Simulation summary

| crystal | symmetry | case | functional | remark | volume [Å3/atom] | observed |
|---|---|---|---|---|---|---|
| C1 Cr2 Ni2 | R$\bar{3}$m | - | r²SCAN | - | 10.1 | - |
| C4H6I2N2Zn | Cmcm | at 1 GPa | r2SCAN+D3(BJ)-ATM | - | 15.6 | C4H6I2N2Zn (Cmcm) at ambient pressure: volume 17.37 Å³/atom (220 K, diffraction) |
| NbO$_{2}$ (niobium dioxide) | Pbca | - | r²SCAN | - | 10.8 | NbO2 (I41/a): volume 11.71 Å³/atom (diffraction) |
| Cr3 Ru1 V2 | R$\bar{3}$m | - | MACE-MPA-0 (machine-learned potential) | - | 12.9 | - |
| CeRuCr | Imma | - | GGA-PBEsol | not the ground state; doubtful | 16.4 | - |
| Al3 Nb2 Zn1 | R$\bar{3}$m | - | HSE | - | 15.4 | - |
| C$_{10}$H$_{8}$Br$_{2}$Cl$_{2}$N$_{2}$Pt | P$\bar{1}$ | pressurized to 1 GPa | optB88-vdW | - | 12.1 | C10H8Br2Cl2N2Pt (P-1) at ambient pressure: volume 13.07 Å³/atom (150 K, diffraction) |
| LaZnAlGaGe | P4mm | - | r²SCAN | - | 20.0 | - |
| C$_{16}$H$_{11}$IO | P1 | - | r2SCAN+D3(BJ) | - | 10.9 | - |
| Al2 La1 Lu1 O6 | P4/mmm | - | r²SCAN | - | 10.3 | - |
| N1 O1 Sb1 | I2$_{1}$2$_{1}$2$_{1}$ | uniaxial [001] strain of -3% | LDA | - | 19.1 | - |
| Ba2 Ga1 In3 Ir4 | P$\bar{4}$m2 | - | PET-OMat-S (machine-learned potential) | - | 23.5 | - |